| Crystal | Symmetry | System | Theory | Remark | Work function [eV] | experimental value |
|---|---|---|---|---|---|---|
| Y2AlSi2(100) surface | Immm | t_film = 12.2 Å | revPBE | - | 3.48 | - |
| CaAl2Si2 | - | film with its surfaces parallel to the (11-20) planes, ca. 8 Å thick, outermost calcium exchanged for lithium | HSE06 | doubtful: this k-mesh is coarse for a metal | 5.06 | - |
| Hf2ZrCN2 | P-3m1 | (10-10) surface, 5.6 Å film | PBE | - | 3.83 | - |
| Fe3Ni2 | C2/m | (110) surface, 7.5 Å film | PBEsol | - | 4.48 | - |
| Au5Ag | C2/m | (110) surface, 8.2 Å film | PBE | - | 4.89 | - |
| Td-tungsten telluride | - | freestanding sheet, 1 layer thick | LDA | - | 4.57 | WTe2 (Pmn21): work function = 4.9 eV ((001) face, laser ARPES) |
| LuAl3 | P63/mmc | (10-10) surface, 10.5 Å film | PBEsol | - | 3.57 | - |
| Mg4PdZn(100) surface | C2/m | t_film = 15.1 Å | PBE | - | 3.25 | - |
| 4H hexagonal elemental silver(0001) surface | - | t_film = 16.5 Å | PBE | - | 4.29 | Ag (phase not stated): work function = 4.3 eV (vacuum work function) |
| HfVGe | - | film with its surfaces parallel to the (001) planes, about 7 Å thick, orientation given in the ordered crystal's axes, with arsenic in place of the outermost germanium | PBEsol | - | 2.90 | - |
| tantalum digermanide(0001) surface | P6_222 | t_film = 6.7 Å | rev-vdW-DF2 | - | 4.52 | - |
| blue gold (AuIn2) | - | (110) face, t_film = 4.6 Å | PBEsol | doubtful | 4.24 | - |
| VCoSi(100) surface | Pnma | t_film = 5.9 Å | BLYP | - | 4.43 | - |
| YAlSi(100) surface | Cmcm | t_film = 4.0 Å | r2SCAN | - | 3.53 | - |
| germanium diselenide | P-3m1 | freestanding sheet, 4 layers thick | SCAN | doubtful | 5.80 | - |
| Sn3Si(110) surface | I-42d | t_film = 11.2 Å | PBEsol | - | 4.25 | - |
| PdTeSe | P3m1 | (11-20) surface, 9.7 Å film | PBE | - | 4.54 | - |
| PtNiAl3(11-20) surface | P3m1 | t_film = 4.1 Å | LDA | - | 4.95 | - |
| rock-salt TaC | Fm-3m | (001) surface, 8.9 Å film | MS2 | - | 3.51 | work function = 4.3 eV ((001) face, experiment quoted from Aizawa) |
| iron(III) oxide(10-11) surface | R-3c | t_film = 7.8 Å | PBEsol | - | 5.24 | Fe2O3 (γ, spinel type, Fd-3m): work function = 3.9 eV |
| CoCu(100) surface | C2/m | t_film = 8.1 Å | PBEsol | - | 4.98 | - |
| L12 TiZn3(111) surface | - | t_film = 17.8 Å | RPBE | - | 3.01 | - |
| MoSSe | P6_3mc | freestanding sheet, 4 layers thick | PBE+D3(BJ) | doubtful | 3.60 | - |
| WMoSe2Te2 | Pmn2_1 | freestanding sheet, 2 layers thick | r2SCAN+rVV10 | doubtful | 4.54 | - |
| Th2S3-type titanium sesquioxide(100) surface | - | t_film = 7.8 Å | PBE | - | 4.44 | Ti2O3 (R-3c): work function = 3.9 eV (single crystal, (10-12) face, UHV cleaved) |
| LiCoAs(100) surface | P4/nmm | t_film = 7.5 Å | PBE | - | 4.14 | - |
| nickel germanide | - | film with its surfaces parallel to the (001) planes, thickness ≈ 9 Å | optB86b-vdW | - | 4.68 | - |
| CoNiSi4(11-20) surface | R-3m | t_film = 3.8 Å | PBEsol | - | 4.72 | - |
| TiNiSi2(100) surface | Pmn2_1 | t_film = 9.5 Å | LDA | - | 4.48 | - |
| MgAg2La(110) surface | Fm-3m | t_film = 10.1 Å | r2SCAN+D4 | - | 2.63 | - |
| AlB2-type scandium diboride(10-11) surface | P6/mmm | t_film = 10.7 Å | PBEsol | - | 3.80 | ScB2 (P6/mmm): work function = 2.9 eV (Richardson constant 4.6 A/cm2K2) |
| Nb2SC MAX phase(11-20) surface | P6_3/mmc | t_film = 8.2 Å | PBE+rVV10L | - | 4.09 | - |